Computed values

With HSE06 with independent particles, we obtain for AlSiO3 [P-31m] an Abbe number from the HSE06 band structure of 64.4, an electronic dielectric constant ε_∞ (HSE06, IPA) of 2.81 and an α_HSE06(248 nm) of 0 per μm.
With HSE06 with independent particles, we obtain for orthorhombic chromium vanadate an Abbe number from the HSE06 band structure of 22.7, an electronic dielectric constant ε_∞ (HSE06, IPA) of 4.52 and an α_HSE06(193 nm) of 82.21 per μm.
Calculations on 2H-cuprous aluminate [P6₃/mmc, No. 194] with HSE06 with independent particles yield an Abbe number from the HSE06 band structure of 16.4, an electronic dielectric constant ε_∞ (HSE06, IPA) of 4.22 and an α_HSE06(193 nm) of 67.22 per μm. In the lab, CuAlO2 (R-3m) shows an electronic permittivity of 5.1 (single crystal, in the basal plane, fit to refractive-index dispersion from interference fringes).